Au (Fm-3m), (111) surface, 14.5 Å film by revPBE -> near-Fermi-level density of states (DOS, window half-width ≈ 0.2 eV) 0.262 states/eV per atom
Sc₂MgO₄ (Fd3̄m), Vac_O[0], 28-atom simulation cell by GGA-PBEsol -> mean outward relaxation of the nearest neighbours around the defect 0.006 Å, maximum host-atom displacement 0.087 Å
W₂MoSi₆(001) slab (C222), film 13.3 angstroms in thickness by GGA-PBE -> work function φ 4.26 eV
InGaAlAs₃(112̄0) slab (P3m1), film 8.2 angstroms in thickness by GGA-PBEsol -> E_vac − E_VBM 5.11 eV
MoSiC₂(112̄0) slab (P3m1), film 6.2 angstroms in thickness by GGA-PBEsol -> γ_surf 2.13 J/m2
cubic indium mononitride(110) slab, film 14.3 angstroms in thickness by r2SCAN+rVV10 -> E_vac − E_CBM 4.99 eV; vs measured: InN (P63mc): electron affinity = 5.8 eV (approximate value)
LiYNCl(112̄0) slab (R3m), film 3.5 angstroms in thickness by GGA-PBE -> E_vac − E_VBM 3.65 eV
L12 CuNi₃ by GGA-PBEsol -> VRH Poisson's ratio 0.311, vL (polycrystal) 5.997 km s⁻¹, polycrystalline transverse sound velocity 3.144 km s⁻¹, θD from elastic constants 476.8 K
Bi₂O₂Se (bismuth oxyselenide) (I4/mmm) by SevenNet-l3i5 (machine-learned potential) -> V/N 19.1 Å3/atom; vs measured: volume = 18.49 Å³/atom (diffraction)
TaNb2V3N6 (P-6) by PET-OMat-S (machine-learned potential) -> G_Hill 152.9 GPa, Young's modulus (Voigt–Reuss–Hill average) 391.4 GPa, elastic stiffness coefficient c11 470.7 GPa, elastic stiffness coefficient c12 228.0 GPa, elastic stiffness coefficient c13 168.7 GPa, elastic stiffness coefficient c33 604.1 GPa
Li₃Al₂GaO₆ (C2/m) by GGA-PBEsol -> static dielectric constant ε0 12.8
Ag₂GeS₃(010) slab (Cmc2₁), film 10.4 angstroms in thickness by GGA-PBE -> E_vac − E_VBM 5.61 eV